DFT results

compound	space group	method	remark	formation energy from the elements [eV/atom]	experiment
ZrNbFe₂	Amm2	GGA-PBEsol	-	-0.1	-
GeScSbSe4	R3m	vdW-DF-C09	-	-0.5	-
lutetium tantalate	P2₁	GGA-PBEsol	doubtful	-3.3	-
Ga₃P₂Bi	I4̄m2	r2SCAN meta-GGA	-	-0.3	-
LaBiGa₂O₆	P4/mmm	GGA-PBE	-	-2.0	-
cubic barium disilicide	-	MACE-MPA-0 (machine-learned potential)	-	-0.3	BaSi2 (Pnma): formation enthalpy -140 kJ/mol (powder, Knudsen effusion vapour pressures)
Cr₂V₃O₉	Cc	PBE+U	-	-2.2	-
V₇AgO₁₂	C2/m	PBE+U	-	-2.2	-
LuCN	C2/m	GGA-PBEsol	-	-0.6	-
TiMo₅N₆	C2/m	PET-OMAD-S (machine-learned potential)	-	-0.8	-
NbTiSi₄	F222	optB88-vdW	doubtful: it includes the strain energy of another functional's geometry	-0.4	-
ordered GeS₀.₆Te₀.₄	I4/mmm	GGA-PBE	-	-0.1	-
Pb₂Si₄CGe₅	P3m1	GGA-PBE	-	0.4	-
AlSc5GaN7	Cm	DFT-LDA	doubtful: it includes the strain energy of another functional's geometry	-1.9	-
Ge3Si3N8	P-6	GGA-PBE	doubtful: it includes the strain energy of another functional's geometry	-0.5	-
W₃PtS₈	P6̄m2	r2SCAN+rVV10	doubtful: it includes the strain energy of another functional's geometry	-0.7	-
NiAs-type MoN	P63/mmc	PET-MAD-S 1.6 (machine-learned potential)	doubtful: it includes the strain energy of another functional's geometry	-0.5	MoN (phase not stated): formation enthalpy -70 kJ/mol
KGdC₂O₆	C2/c	PBE+U	-	-2.6	-
FeCo₃PtNi₃	P4mm	PW91	doubtful: it includes the strain energy of another functional's geometry	0.0	-
Bi₅SbSe₆	P3m1	PBE+D3(BJ)	-	-0.3	-
KSb2	Fd-3m	PBEsol+D3(BJ)	doubtful: it includes the strain energy of another functional's geometry	-0.3	-
Si3C2Ge	P3m1	rev-vdW-DF2	-	0.1	-
In₃AlGaN₅	Cm	PBE+D4	doubtful: it includes the strain energy of another functional's geometry	-0.4	-
SnMoS₃Se	P3m1	PBE+D3(BJ)	-	-0.5	-
CsYNi4As4	C2/m	GGA-PBE	-	-0.5	-
ordered Hf₀.₅Zr₀.₅N	Pmmn	r2SCAN meta-GGA	doubtful: it includes the strain energy of another functional's geometry	-2.0	-
LiAsSe₂	P4/mmm	PBE+D2	-	-0.6	-
HfN	P-6m2	GGA-PBEsol	-	-1.6	HfN (B1, Fm-3m): formation enthalpy -88.2 kcal/mol (298 K)
In5Sc3N8	Cmm2	SevenNet-l3i5 (machine-learned potential)	-	-0.6	-
fluorite-type Al₂Pt	Fm3̄m	GGA-PBEsol	-	-0.9	formation enthalpy -252 kJ/mol (quoted from the de Boer and Pretorius compilations)
LiInF4	R-3m	PET-MAD-S 1.6+D3(BJ) (machine-learned potential)	-	-2.9	-
TiMo₃Co₈	P4̄m2	PET-OMat-S (machine-learned potential)	-	-0.1	-